Computed values

| formula | symmetry | case | theory | remark | result | observed |
|---|---|---|---|---|---|---|
| Ti8Ta(1 1 0) surface | I4/mmm | t_film = 12.2 Å | EAM (force field) | - | surface energy γ 1.28 J/m2 | - |
| SnZnSeTe | - | neutral point defect V_Se in a sheet, 36-atom cell, μi = μi(pure element) | r2SCAN+SOC | doubtful: it includes the strain energy of another functional's geometry | formation energy E_f 3.44 eV | - |
| Mn5FeCo6(0 1 0) surface | Cmmm | t_film = 6.0 Å | PBEsol | - | surface energy γ 2.83 J/m2 | - |
| Be3HgTe3S | R3m | - | PBEsol | - | average electron effective mass 0.14 m0 | - |
| SrPt2ZnGe(1 0 0) surface | I-4m2 | t_film = 4.3 Å | HISS | - | calculated energy band gap 0.00 eV | - |
| PtPdS4 | P21/c | neutral point defect V_S (next to 2 Pt and 1 S), 24-atom cell, μi = μi(pure element) | HSE06 | doubtful: it includes the strain energy of another functional's geometry | formation energy E_f 3.10 eV | - |
| Ti5Ta5W2 | C2/m | - | r2SCAN+D3(BJ) | - | DOS within ~0.4 eV of EF 1.260 states/eV per atom | - |
| Ru8Al15Sb | C2 | - | r2SCAN | - | unit cell dimension a 12.98 Å; length of lattice vector b 8.068 Å; lattice parameter c 8.878 Å | - |
| Pt6In8Si | R-3 | - | WC | - | DOS within ~0.4 eV of EF 0.265 states/eV per atom | - |
| AgAlO2 | Pna21 | - | r2SCAN+D3(BJ)-ATM | - | V/N 12.6 Å^3/atom | volume = 12.73 Å³/atom (diffraction) |
| Ni5Cu7 | Pmm2 | neutral point defect V_Ni (site 4 of 5), 48-atom host supercell | r2SCAN | - | mean radial shift ⟨Δr⟩ of the defect's first neighbours (negative if inward) -0.025 Å; maximum host-atom displacement 0.064 Å | - |
| SrH4O2I2 | C2/m | Br substituting for I, 1 in 6 | HISS | - | calculated widest gap in the density of states around EF 5.698 eV; calculated energy gap between occupied and unoccupied states 5.698 eV | - |
| MgGdAg | P-62m | (10-10) surface, 6.6 Å film | HSE06 | not the ground state; doubtful: the result may have an error that comes from the set-up or the analysis | max. atomic spin moment ms 7.551 μB | - |
| MgCd3S2Se2 | R3m | point defect Ag_Mg, 1 out of 4 | r2SCAN | doubtful: the moment doesn't fit the electron count, so bands are partly filled on this k-mesh | calculated widest gap in the density of states around EF 1.435 eV; calculated energy gap between occupied and unoccupied states 0.000 eV | - |
| AlIn2B3P3Sb3 | P31m | - | PBEsol | - | bulk elastic modulus 82 GPa | - |
| Ti3W3Al2(10-10) surface | R32 | t_film = 10.2 Å | PBEsol | - | surface energy γ 2.44 J/m2 | - |